Computed values

crystal, space group, system, functional, computed minimum direct energy gap [eV], lab value
SrCuAgGeS3Se, P1, pressure: 4 GPa, LDA, 0.694, -
ScAlCO, P63mc, +0.8% uniaxial strain along [1-100], DD-RSH-CAM, 3.691, -
LaH2Br, R-3m, pressure: 3 GPa, r2SCAN+D3(BJ)-ATM, 3.220, -
P2S3 (diphosphorus trisulfide), P2_1/c, in the unit cell of As2S3, HSE06+D3(BJ), 3.120, -
Rb2Na2HfTe4, C222, -, GW (G0W0 from r2SCAN), 3.631, -
In5P2As3, Imm2, -, HSE06, 0.760, "In5P2As3 (alloy, F-43m): band gap 0.79 eV (film, 77 K, photoluminescence)"
MgAl2HfO6, R3, -, DD-RSH-CAM, 8.626, -
K3TaSe3S, Cm, -, rev-vdW-DF2, 2.622, -
wurtzite magnesium telluride, -, -, GGA-PBEsol, 2.387, "band gap 3.49 eV (β, wurtzite, direct)"
RbHS, Cmcm, at 3 GPa, M06-SX, 4.599, -
In3AlAs4, R3m, -, HSE06, 0.791, -
In2Ge2O7, C2/m, on the lattice of Y2Ge2O7, B3LYP+SOC, 3.306, unstrained In2Ge2O7 (C2/m): band gap 4.43 eV